Computed values

DFT (PBEsol) run on ordered Zr0.5Ti0.5N (space group R-3m, rhombohedral) finished: cell volume per atom = 10.6 Å³/atom
DFT (PBEsol) run on CaPbTi2O6 (space group Pmm2, orthorhombic) finished: cell volume per atom = 12.6 Å³/atom
rVV10 run on Al4TeSeS2 (space group P3m1) finished: cell volume per atom = 25.4 Å³/atom
DFT (PBE) run on TiCoCu2Al2 (space group Amm2, orthorhombic) finished: cell volume per atom = 13.3 Å³/atom
MACE-MPA-0 (machine-learned potential) run on Ga3AlO6 (space group Cm) finished: cell volume per atom = 10.5 Å³/atom
SevenNet-l3i5 (machine-learned potential) run on RhCo (space group P-6m2, hexagonal), biaxially strained by +1.2% in the (10-10) plane finished: cell volume per atom = 12.7 Å³/atom
PET-OMat-S (machine-learned potential) run on Ba2LaIrO6 (space group R-3, rhombohedral), biaxially strained by -2.4% in the (0001) plane finished: cell volume per atom = 16.0 Å³/atom
PET-MAD-S 1.6 (machine-learned potential) run on W3MoO12 (space group Pmm2), -0.8% biaxial strain in the (001) plane finished: cell volume per atom = 13.9 Å³/atom
PET-OMat-S (machine-learned potential) run on Sn2LiAg3H4 (space group C2, monoclinic) finished: cell volume per atom = 15.2 Å³/atom
PET-MAD-S 1.6 (machine-learned potential) run on Tl4SnS4 (space group P-43m) finished: cell volume per atom = 30.4 Å³/atom [experiment: Tl4SnS4 (P21/c): volume = 28.52 Å³/atom (293 K, diffraction)]
PET-OMat-S (machine-learned potential) run on RuCo3Si8 (space group Cmmm, orthorhombic) finished: cell volume per atom = 13.6 Å³/atom
PET-MAD-S 1.6 (machine-learned potential) run on Al3P2As (space group Cc) finished: cell volume per atom = 21.3 Å³/atom
CHGNet 0.3.0 (machine-learned potential) run on CdMnTe2 (space group Cmmm), -2% biaxial strain in the (100) plane finished: cell volume per atom = 26.8 Å³/atom
DFT (PBE) run on Mn3SeO6 (space group R-3) finished: cell volume per atom = 11.3 Å³/atom
r2SCAN meta-GGA run on Ti2VWSi8 (space group C222, orthorhombic), biaxially strained by -1% in the (001) plane finished: cell volume per atom = 13.2 Å³/atom
r2SCAN meta-GGA run on Ca3WO6 (space group R-3) finished: cell volume per atom = 14.0 Å³/atom [experiment: Ca3WO6 (P21/c): volume = 12.91 Å³/atom (diffraction)]
r2SCAN meta-GGA run on TaNbAl10 (space group P312) finished: cell volume per atom = 15.9 Å³/atom
optB88-vdW run on ZnIn5 (space group R32, rhombohedral), biaxially strained by +1% in the (0001) plane finished: cell volume per atom = 26.9 Å³/atom
DFT (PBEsol) run on LiInOTe (space group Pmm2, orthorhombic), biaxially strained by -1.5% in the (001) plane finished: cell volume per atom = 21.3 Å³/atom
SevenNet-l3i5 (machine-learned potential) run on Li4TaBiNb2O12 (space group R3) finished: cell volume per atom = 11.3 Å³/atom
PBE+U run on Gd2Co3OsGe4 (space group P-4m2, tetragonal) finished: cell volume per atom = 16.8 Å³/atom
PET-OMAD-S (machine-learned potential) run on zinc-blende InAs (space group F-43m), +2% uniaxial strain along [001] finished: cell volume per atom = 28.4 Å³/atom [experiment: unstrained InAs (F-43m): volume = 27.79 Å³/atom (diffraction)]
PBE+D4 run on In2Ga2SSe3 (space group P3m1, trigonal), biaxially strained by -2% in the (0001) plane finished: cell volume per atom = 25.2 Å³/atom
DFT (PBE) run on GaBP2 (space group P3m1, trigonal) finished: cell volume per atom = 16.0 Å³/atom
DFT (PBEsol) run on Ca2VGeO6 (space group P4/mmm) finished: cell volume per atom = 10.6 Å³/atom
DFT (PBEsol) run on ordered Mg0.25Zn0.75O (space group P3m1, trigonal), biaxially strained by -1.6% in the (0001) plane finished: cell volume per atom = 11.7 Å³/atom
MACE-MPA-0 (machine-learned potential) run on In6GeS (space group P-6m2, hexagonal), at 2 gigapascals finished: cell volume per atom = 29.2 Å³/atom
SevenNet-0 (machine-learned potential) run on MgMn2O4 (space group I41/a) (remark: not the ground state) finished: cell volume per atom = 11.3 Å³/atom [experiment: MgMn2O4 (I41/amd): volume = 10.88 Å³/atom (diffraction)]
MACE-MPA-0+D3(BJ) (machine-learned potential) run on BaSrCu4O4 (space group I-4m2) finished: cell volume per atom = 15.5 Å³/atom
rev-vdW-DF2 run on WMoTe4 (space group P-6m2) finished: cell volume per atom = 25.7 Å³/atom
r2SCAN meta-GGA run on ordered Ta0.5Nb0.5N (space group Cm, monoclinic) finished: cell volume per atom = 13.0 Å³/atom
MACE-MPA-0+D3(BJ) (machine-learned potential) run on gallium antimonide-I finished: cell volume per atom = 28.7 Å³/atom